r2SCAN run on alpha-stannous sulfide, (001) biaxial strain, ε = -1.6% finished: atomic volume = 25 Å³/atom; vs experiment: unstrained SnS (Pnma): volume = 24.54 Å³/atom (diffraction)
r2SCAN+D3(BJ) run on monoclinic SnNbHf₂S₈ in #10, +1% [001] uniaxial strain finished: atomic volume = 22 Å³/atom
WC run on wurtzite mercury(II) telluride finished: atomic volume = 35 Å³/atom; vs experiment: HgTe (F-43m): volume = 33.70 Å³/atom (diffraction)
PBEsol run on monoclinic Ni₂Pt₅Co₂Pd in #10 finished: atomic volume = 13 Å³/atom
PET-OMat-S (machine-learned potential) run on tetragonal CoIr₉Ru₂ in #123, (001) biaxial strain, ε = +1.2% finished: atomic volume = 14 Å³/atom
TM run on MgIn2Te4 in I422, at 4 GPa finished: atomic volume = 28 Å³/atom
r2SCAN run on tetragonal Ga₂ZnIr₂Co₂Fe in #115 finished: atomic volume = 13 Å³/atom
PET-OMat-S (machine-learned potential) run on monoclinic SnCd₂Sr₃Ge in #15 finished: atomic volume = 33 Å³/atom
PBEsol run on cubic Mn₄C in #221 (remark: doubtful) finished: atomic volume = 10 Å³/atom
MACE-MPA-0 (machine-learned potential) run on rhombohedral Co₃Y in #166, +2.4% [0001] uniaxial strain finished: atomic volume = 15 Å³/atom; vs experiment: unstrained Co3Y (R-3m): volume = 14.77 Å³/atom (diffraction)
EAM (force field) run on cubic AlNiMoTa in #216, -0.75% [001] uniaxial strain finished: atomic volume = 16 Å³/atom
PBEsol run on tetragonal MnPb₄Se₂Te₃ in #107 (remark: not the ground state) finished: atomic volume = 30 Å³/atom
r2SCAN run on TlSe-type In₀.₅Ga₀.₅Se, +2.4% [110] uniaxial strain finished: atomic volume = 26 Å³/atom
MACE-MPA-0 (machine-learned potential) run on Ca7Bi3O2 in I4/mmm finished: atomic volume = 26 Å³/atom
PBEsol run on BaYMn4P4 in P4/mmm, at 3 GPa finished: atomic volume = 15 Å³/atom
PBEsol run on tetragonal WZr₂Si₂ in #127, (001) biaxial strain, ε = +0.8% finished: atomic volume = 17 Å³/atom